Within HSE, the (112̄0) rhombohedral Ba₂AuN surface (#166) (film 6.0 angstroms in thickness) is found to have a γ_surf of 0.47 J/m2.
the (0001) rhombohedral Pd₃AuSn₂Sb₆ surface (#148) (film 11.3 angstroms in thickness) was studied in HSE (remark: doubtful: it includes the strain energy of another functional's geometry), where its γ_surf equals 0.59 J/m2.
orthorhombic CuRe₂Co₃Si₃ (#38) was studied in MACE-MPA-0 (machine-learned potential) (remark: doubtful: it relaxed to a cell whose proportions differ from the given one's by over 8%), where its G_Hill equals 77.32 GPa, its modulus of elasticity (Hill average) equals 207.8 GPa, its maximum zone-centre vibrational frequency of the computational cell equals 408.7 cm-1, its Poisson's ratio (Voigt–Reuss–Hill average) equals 0.344, its polycrystalline longitudinal sound velocity equals 5.492 km s⁻¹ and its transverse acoustic velocity v_T in polycrystalline form equals 2.680 km s⁻¹.
trigonal Ba₂SeH₂ (#164) was studied in DFT-LDA, where its directionally averaged hole effective mass (harmonic mean) equals 0.571 mₑ.
Sr2Ag2TeSBr2 (Imma) was studied in TPSSh, where its calculated band-gap energy equals 1.50 eV.
Within GGA-PBEsol, a neutral N interstitial in RhPt2Zn4 (I4/mmm) (28-atom cell, from the pure elements) is found to have an E_form of 2.42 eV.
the (100) tetragonal In₂GaPSb₂ surface (#119) (film 6.6 angstroms in thickness) was studied in HISS, where its calculated minimum direct energy gap equals 1.155 eV.
V_Sn× in trigonal Ca₃AuSn₃Ge₂ (#157) (27-atom simulation cell) was studied in N12, where its electronic density of states near the Fermi level (within about 0.4 eV) equals 0.396 states/eV per atom.
hexagonal Hf₆CuAs₂ (#189) was studied in PET-OMat-S (machine-learned potential), where its bulk modulus B equals 131 GPa.
Within HSE, the (010) orthorhombic Pb₅Se₃Te₂ surface (#71) (film 9.4 angstroms in thickness) is found to have a calculated minimum direct energy gap of 1.069 eV.
Within HSE12s, the (101) tetragonal Sc₂HfIn₃ surface (#123) (film 9.2 angstroms in thickness) is found to have a calculated band-gap energy of 0.00 eV.
Within GGA-PBEsol, the (110) cubic VCrFeSi surface (#216) (film 8.0 angstroms in thickness) is found to have a calculated band-gap energy of 0.00 eV.
orthorhombic GaSBr (#31) was studied in MACE-MPA-0+D3(BJ) (machine-learned potential), where its volume per atom equals 26.5 Å³/atom.
A film with its surfaces parallel to the (110) planes of MgMnAu₂ (thickness of about 9 Å, with substitution of the outermost Mg by Cd) was studied in PBEsol+DMFT, where its calculated band-gap energy equals 0.00 eV.
triclinic BaCuO₄ (#2) was studied in GGA-PBEsol, where its G_Hill equals 19.12 GPa, its modulus of elasticity (Hill average) equals 51.30 GPa, its Poisson's ratio (Voigt–Reuss–Hill average) equals 0.342, its polycrystalline longitudinal sound velocity equals 3.913 km s⁻¹ and its transverse acoustic velocity v_T in polycrystalline form equals 1.920 km s⁻¹.
Within r2SCAN+SOC, Si_Ti× in monoclinic HfTiMoSi₆ (#3) (vs. pure elements, 36 atoms/cell) (remark: doubtful: it includes the strain energy of another functional's geometry) is found to have an E_form of 4.74 eV.
V_Sc× in tetragonal LaScPd₆ (#123) (32-atom simulation cell) was studied in GGA-PBEsol, where its electronic density of states near the Fermi level (within about 0.4 eV) equals 0.709 states/eV per atom.
Within r²SCAN, S substituting for O (site 4 of 4) in β-Li3TaO4 (C2/c) (1 in 16) is found to have a calculated widest gap in the density of states around E_F of 3.218 eV and a calculated energy gap between occupied and unoccupied states of 3.218 eV. As measured, undoped Li3TaO4 (C2/c) has a smallest direct gap of 4.85 eV (diffuse reflectance).
Within SevenNet-0 (machine-learned potential), S_O (site 1 of 2) in tetragonal Ir₂CuO₆ (#136) (1/24 substitution) is found to have a ΔE_sub of 2.22 eV.
stannite Cu₂ZnGeSe₄ (#121) was studied in AM05 (remark: doubtful: it includes the strain energy of another functional's geometry), where its formation enthalpy equals -0.25 eV/atom.
Within GGA-PBEsol, V_Ge× (next to 1 Ir and 5 Pt) in monoclinic IrPt₃Ge₄ (#6) (32-atom simulation cell) is found to have an electronic density of states near the Fermi level (within about 0.4 eV) of 0.295 states/eV per atom.
Within HISS, V_In× (site 1 of 4) in rhombohedral In₄Al₄PAs₇ (#160) (48-atom simulation cell) is found to have a calculated energy gap between occupied and unoccupied states of 0.000 eV.
Within DFT-LDA, tetragonal IrIn₃ (#136) is found to have an electronic density of states near the Fermi level (within about 0.4 eV) of 0.336 states/eV per atom.
V_Ti× (site 1 of 2) in hexagonal Ti₄C₂PSe (#187) (32-atom simulation cell) was studied in r2SCAN+SOC, where its electronic density of states near the Fermi level (within about 0.4 eV) equals 0.414 states/eV per atom.
the (010) orthorhombic In₂Te surface (#63) (film 6.5 angstroms in thickness) was studied in r²SCAN, where its ⟨d_NN⟩ equals 2.984 angstrom, its film thickness measured between the outermost atomic centers equals 4.813 angstrom and its minimum nearest-neighbour distance equals 2.908 angstrom.
Within optB88-vdW, the (110) surface of La2AsSe (P4/mmm) (9.1 Å film) (remark: doubtful: it includes the strain energy of another functional's geometry) is found to have a γ_surf of 0.72 J/m2.
Within r²SCAN, the (110) tetragonal Mn₄FePtNi₄ surface (#83) (film 9.4 angstroms in thickness) is found to have an electronic density of states near the Fermi level (within about 0.2 eV) of 0.387 states/eV per atom, a spin polarisation near the Fermi level of -22.74 % and a largest local spin magnetic moment μ_spin of 4.216 μ_B.
Within OFR2, orthorhombic IrPdGe₂ (#31) (remark: doubtful: it includes the strain energy of another functional's geometry) is found to have a formation enthalpy of -0.42 eV/atom.
rhombohedral LaPtPdIn (#160) was studied in GGA-PBEsol, where its volume per atom equals 21.6 Å³/atom.
Within r²SCAN, the (100) surface of Y5TeSe5 (C2/m) (12.2 Å film) is found to have a ⟨d_NN⟩ of 2.808 angstrom, a film thickness measured between the outermost atomic centers of 10.57 angstrom and a minimum nearest-neighbour distance of 2.732 angstrom.
Within r2SCAN+SOC, the (110) surface of Sc5Se4S (I4/m) (12.0 Å film) is found to have a calculated band-gap energy of 0.00 eV.
Pb_Tl in monoclinic TlHCl₂ (#11) (1/8 substitution) was studied in r2SCAN+rVV10, where its calculated widest gap in the density of states around E_F equals 2.580 eV and its calculated energy gap between occupied and unoccupied states equals 0.000 eV.